Calculated properties

C₂GaZr₄ (Cmcm), As in dilute solid solution
functional: r2SCAN meta-GGA
C-site substitutional solution enthalpy of As: -1.50 eV
solution energy of As on the C site at saturation: 1.26 eV
As_C defect relaxation volume ΔV_rel: 16.0 Å3

strontium zirconate (Pnma)
functional: r2SCAN+rVV10
net spin moment: 0.00 μB/atom

BO₁₆P₃Sb₄(110) (Cm)
functional: r2SCAN+rVV10
remark: perhaps lowered by a distortion
surface energy: 0.28 J/m2

potassium molybdate (C2/m)
functional: r2SCAN meta-GGA
K_0: 33 GPa

wurtzite beryllium oxide (P6₃mc), start: r²SCAN
functional: G0W0@r2SCAN
minimum direct G0W0 band gap (r2SCAN starting point): 11.18 eV
lowest direct bandgap relative to the fundamental bandgap (one-shot GW from r2SCAN): 0.00 eV
lab value: band gap = 10.59 eV (wurtzite)

CoHfSn (P-62m)
functional: r2SCAN meta-GGA
elastic shear modulus: 80 GPa
elastic modulus: 204 GPa

Br₃La₃Si(110) (I4₁32)
functional: r2SCAN meta-GGA
surface energy: 0.47 J/m2

Pd₅Sn₃ (Cmmm)
functional: r2SCAN meta-GGA
crystallographic density D_x: 10.77 g/cm³
decomposition energy (negative if stable): 65 meV atom⁻¹
cohesive energy per atom: 4.24 eV atom⁻¹
total DOS at the Fermi energy: 0.36 per eV per atom

CoZnZr (Cmcm)
functional: r2SCAN meta-GGA
crystallographic density D_x: 7.87 g/cm³
decomposition energy (negative if stable): 20 meV atom⁻¹
cohesive energy per atom: 4.24 eV atom⁻¹
total DOS at the Fermi energy: 0.53 per eV per atom

Al₃₁Bi₁₆MoSb₁₆ (C2)
functional: r2SCAN+rVV10
K_0: 51 GPa

Ca3GaN3 (P63/m), neutral N vacancy
functional: r2SCAN meta-GGA
remark: unsure
vacancy-induced Δμ_tot: 0.00 Bohr magnetons

Ga₇Te₁₀ (R32)
functional: HSE06 hybrid DFT
theoretical band-gap energy: 1.61 eV

N₃Sc₂Ta(101) (Pnma)
functional: r2SCAN meta-GGA
WF: 1.80 eV

YSc15In16S48 (P1)
functional: HSE06+D3
theoretical band gap in the presence of spin-orbit coupling: 2.62 eV
crystallographic density D_x: 3.82 g/cm³
decomposition energy (negative if stable): 54 meV atom⁻¹

Hf₄N₃(10-11) (R3m)
functional: the study of adsorption in HSE06+D4 (starting from r2SCAN's structures)
adsorption energy ΔE_H calculated with HSE06+D4: -1.62 eV

InNSc₂ (P6₃/mmc)
functional: r2SCAN meta-GGA
K_0: 109 GPa

MgO₄SnZn (Imma)
functional: G0W0@r2SCAN, before the exciton
theoretical G0W0 band gap without excitonic effects: 4.63 eV

As₁₆Cd₃In₈OsSn₄ (I-4m2)
functional: r2SCAN+rVV10
elastic shear modulus: 24 GPa
elastic modulus: 64 GPa

Cs₃Mo₁₅Te₁₇ (P6₃/m)
functional: r2SCAN+rVV10
elastic shear modulus: 16 GPa
elastic modulus: 41 GPa

LaCoGe3 (I4mm)
functional: r2SCAN+rVV10
V/N: 18.4 A^3/atom
lab value: volume = 18.67 Å³/atom (diffraction)

Gd₈Nb₇O₃₂V (C2), share: 15
functional: HSE06 with 15% exact exchange
band gap calculated using HSE06 with 15% Hartree–Fock exchange: 3.94 eV

Gd₂In(11-20) (P6₃/mmc)
functional: RPBE
RPBE-calculated adsorption energy E_ads for CH₃: 0.10 eV

InLa₃Te₂(103) (Immm)
functional: r2SCAN meta-GGA
surface energy: 0.55 J/m2

BiTe₂Y₃(103) (Immm)
functional: r2SCAN meta-GGA
surface energy: 0.43 J/m2

Nb₅Te (Cmmm)
functional: r2SCAN+rVV10
net spin moment: 0.00 μB/atom

CdTe₂Tl₂ (P2₁/c)
functional: DD-RSH-CAM with spin-orbit coupling
theoretical band-gap energy: 1.28 eV

Cu₂RbSe₂ (I4/mmm)
functional: r2SCAN+rVV10
elastic shear modulus: 20 GPa
elastic modulus: 52 GPa

Ca₂GaNSn(100) (P2₁/m)
functional: r2SCAN meta-GGA
surface energy: 0.76 J/m2

TlV5Se8 (Cm)
functional: r2SCAN+rVV10
heat of formation: -0.95 eV atom⁻¹

MnO₉Sr₃Ti₂ (P4/mmm)
functional: HSE06 hybrid DFT
theoretical band-gap energy: 1.71 eV

Cu2HgSnTe3S (Cm), (001) surface
functional: r2SCAN meta-GGA
remark: on the first side of (001), next to Cu and S
r2SCAN activation energy for H₂ dissociation from the gas phase: 1.483 eV
DFT-r2SCAN energy of side-by-side H₂ dissociation products: 1.26 eV
H₂ dissociation TS energy (r2SCAN): 1.48 eV

Gd₂RhSi₃ (P6/mmm)
functional: r2SCAN meta-GGA
maximum magnetic moment on an individual atom: 7.12 Bohr magnetons
saturation magnetic polarisation J_s: 0.72 T
magnitude of the spin polarisation P at the Fermi energy: 5 %
energy change from FM to the most stable non-FM ordering: -10 meV per magnetic atom